Simulation summary

DFT (r2SCAN) run on Ni₅Au₃ (space group Cmmm) finished: n(Ni 3d) per atom summed over filled states = 8.9, DOS-weighted average of E − EF over occupied Ni 3d states = -1.65 eV, n(Au 5d) per atom summed over filled states = 9.7, DOS-weighted average of E − EF over occupied Au 5d states = -5.12 eV
DFT (r2SCAN) run on Ti₃CrIn₂C₂ (space group P3m1) finished: distance between the nearest chromium and carbon atoms = 2.03 angstrom, distance between the nearest titanium and carbon atoms = 2.11 angstrom, distance between the nearest chromium and indium atoms = 2.94 angstrom, distance between the nearest titanium and indium atoms = 3.02 angstrom
DFT (r2SCAN) run on Au2In3 (space group P63/mmc) finished: product of resistivity and electron mean free path along the least favourable axis = 15.2 ×10⁻¹⁶ Ω m²
DFT (r2SCAN) run on Sc₂PtAl₃ (space group P6₃/mmc) finished: formation energy from the elements = -0.89 eV atom⁻¹
DFT (r2SCAN) run on BaAgIrF₆ (space group P312) finished: n(Ag 4d) per atom summed over filled states = 10, DOS-weighted average of E − E_VBM over occupied Ag 4d states = -1.67 eV, n(Ba 5p) per atom summed over filled states = 5.9, DOS-weighted average of E − E_VBM over occupied Ba 5p states = -12.08 eV, n(Ir 5d) per atom summed over filled states = 6.9, DOS-weighted average of E − E_VBM over occupied Ir 5d states = -1.74 eV
DFT (r2SCAN) run on ZnInGaSe2S2 (space group P1) finished: Vzz(Zn) = -0.73 ×10²¹ V/m², (Vxx − Vyy)/Vzz at the Zn site = 0.77, Zn quadrupolar coupling constant CQ (absolute value) = 2.16 MHz, highest ν_NQR(Zn) = 0.593 MHz, Vzz(In) = 1.34 ×10²¹ V/m², (Vxx − Vyy)/Vzz at the In site = 0.16
hybrid DFT (HSE06) run on ScSb (space group P6₃/mmc) finished: computed electronic band gap = 0.00 eV
r²SCAN+rVV10 run on La2BeSb4 (space group P-4m2) finished: imaginary dielectric function ε2 (interband only) at 0.5 eV = 26, imaginary dielectric function ε2 (interband only) at 0.75 eV = 21, imaginary dielectric function ε2 (interband only) at 1 eV = 16, imaginary dielectric function ε2 (interband only) at 1.25 eV = 12, imaginary dielectric function ε2 (interband only) at 1.5 eV = 11, imaginary dielectric function ε2 (interband only) at 2 eV = 13
r²SCAN+rVV10 run on RbHgCl₂F (space group P2₁/m) finished: distance between the nearest mercury and fluorine atoms = 2.10 angstrom, distance between the nearest mercury and chlorine atoms = 2.39 angstrom, distance between the nearest rubidium and fluorine atoms = 2.70 angstrom
DFT (r2SCAN) run on CaMg₁₄Zr (space group P6̄m2) finished: formation energy from the elements = 0.04 eV atom⁻¹
r²SCAN+rVV10 run on Al₂Se₃ (space group I4₁md) finished: atomic volume = 27.2 Å³/atom; vs expt.: Al2Se3 (Cc): volume = 24.63 Å³/atom (diffraction)
DFT (r2SCAN) run on LaAu₂Ga₂Sn (space group P3̄m1) finished: imaginary dielectric function ε2 (interband only) at 3 eV = 11, imaginary dielectric function ε2 (interband only) at 5 eV = 6.5
DFT (r2SCAN) run on Ca₄Ag₃Ga (space group Pmm2) finished: distance between the nearest silver and gallium atoms = 2.79 angstrom, nearest-neighbour Ag–Ag distance = 2.85 angstrom, distance between the nearest calcium and silver atoms = 3.08 angstrom, distance between the nearest calcium and gallium atoms = 3.12 angstrom
DFT (r2SCAN) run on BaPd₂Ga₂ (space group I4/mmm) finished: mean Bader effective charge QB of Ba = 1.29 e, mean Bader effective charge QB of Pd = -0.72 e, mean Bader effective charge QB of Ga = 0.07 e
DFT (r2SCAN) run on LaPdAgSi2 (space group I-4m2) finished: CIELAB lightness L* = 72, a* coordinate in CIELAB color space = 1, b* (CIELAB color) = 0.00, CIELAB chroma = 1
DFT (r2SCAN) run on Ag₉Zn₂In (space group P4/mmm) finished: nearest-neighbour Ag–Ag distance = 2.84 angstrom, distance between the nearest silver and zinc atoms = 2.84 angstrom, distance between the nearest silver and indium atoms = 2.90 angstrom